Calculations on orthorhombic N3Sc2Y (Immm, No. 71) (+0.5% uniaxial deformation along [100]) with DFT-PBEsol (remark: without LO-TO splitting) yield a highest-frequency Γ mode without LO–TO splitting of 545 1/cm.
With PBE+D3(BJ), we obtain for alpha-mercury sulfide (under biaxial strain of -3% in the (0001) plane) (remark: without LO-TO splitting) a highest-frequency Γ mode without LO–TO splitting of 317 1/cm. As measured, unstrained HgS (P3121) has a highest zone-centre phonon of 342 cm⁻¹ (Raman and infrared spectroscopy).
Calculations on NbNi9In2 (P4/mmm) with PET-OMat-S (machine-learned potential) (remark: without LO-TO splitting) yield a highest-frequency Γ mode without LO–TO splitting of 262 1/cm.
With DFT-PBEsol, we obtain for cubic perovskite barium titanate (remark: without LO-TO splitting) a highest-frequency Γ mode without LO–TO splitting of 468 1/cm. Experiment gives BaTiO3 (P4mm) a highest zone-centre phonon of 515 cm⁻¹ (single crystal, Raman).
Calculations on zinc blende cadmium telluride with rSCAN (remark: without LO-TO splitting) yield a highest-frequency Γ mode without LO–TO splitting of 137 1/cm. In experiments on CdTe (F-43m), the highest zone-centre phonon is 141 cm⁻¹ (Raman scattering).
Calculations on cubic Ge3La (Pm-3m, No. 221) with DFT-r2SCAN (remark: without LO-TO splitting) yield a highest-frequency Γ mode without LO–TO splitting of 178 1/cm.
Calculations on hexagonal AlGeSr (P-6m2, No. 187) (in the BaAlGe lattice) with MACE-MPA-0 (machine-learned potential) (remark: without LO-TO splitting) yield a highest-frequency Γ mode without LO–TO splitting of 278 1/cm.
With PET-OMat-S (machine-learned potential), we obtain for GaInAlN3 (Imm2) (remark: without LO-TO splitting) a highest-frequency Γ mode without LO–TO splitting of 604 1/cm.